Computed values

crystal; space group; case; measured; functional; remark; result
Zn2ScSi; No. 123; -; -; DFT (r2SCAN); -; mean atomic volume 15.7 A^3/atom
Na2Li2Ca4SbAsP2; Pm; -; -; HSEsol; -; effective mass of electrons 0.41 m_0
ordered Sc0.25In0.5Al0.25N; No. 65; -3% [001] uniaxial strain, lateral dimensions fixed; -; DFT-PBEsol; -; "E_strained − E_unstrained 13.14 meV per atom; uniaxial normal stress (compression negative) -12.77 GPa"
CaZn2O3; P31m; -; -; DFT (r2SCAN); -; E_form -2.06 eV/atom
trigonal selenium; -; -; volume = 27.10 Å³/atom (diffraction); DFT (LDA); doubtful: it relaxed to a cell whose proportions differ from the given one's by over 8%; mean atomic volume 22.8 A^3/atom
AuMgRbS2; No. 67; -; -; hybrid DFT (HSE06); -; calculated E_gap 3.18 eV
ordered VNi2Al1.5Ga1.5; No. 139; -; -; DFT-PBEsol; -; mean atomic volume 12.4 A^3/atom
Th2NPO; P3m1; -; -; DFT-PBEsol; -; mean atomic volume 18.8 A^3/atom
ordered Ta0.5Nb0.5N; No. 69; -; -; DFT (r2SCAN); -; mean atomic volume 12.7 A^3/atom
TaAs; I41md; -; highest zone-centre phonon = 260.9 cm⁻¹ (non-centrosymmetric body-centred tetragonal, single crystal, 300 K, polarized Raman scattering); PET-OMAD-S (machine-learned potential); without LO-TO splitting; maximum zone-center phonon frequency (no LO-TO splitting) 264 cm^-1
AgNa2Cl3; No. 71; -; -; PBEsol+D3(BJ); -; effective mass of electrons 0.36 m_0
GaCuYCa; No. 216; -; -; hybrid DFT (HSE06); -; B0 54 GPa
LiMgAgTe2; I-4m2; -; -; SCAN; doubtful: it includes the strain energy of another functional's geometry; E_form -0.59 eV/atom
L12-ordered CoNi3; -; -; Co0.25Ni0.75 (alloy, fcc, Fm-3m): saturation moment per atom = 0.876 μB (298 K); DFT (r2SCAN); -; magnetic moment 1.03 μB per atom
chalcopyrite zinc germanium arsenide; -; -; a = 5.672, c = 11.153 Å (chalcopyrite, 298 K), density = 5.32 g/cm³ (chalcopyrite); hybrid DFT (HSE06); -; "unit-cell edge length a 5.700 Å; c 11.22 Å; D_calc 5.246 g/cc; mean nearest-neighbor separation 2.449 Å"
AlZnAsS; No. 160; -; -; MACE-MPA-0 (machine-learned potential); -; "single-crystal elastic constant C44 29.36 GPa; Poisson's ratio νH in the Hill approximation 0.308; longitudinal sound velocity vl (polycrystalline) 5.498 km s⁻¹; polycrystalline transverse sound velocity 2.894 km s⁻¹; elastic-constant Debye temperature TD 344.1 K"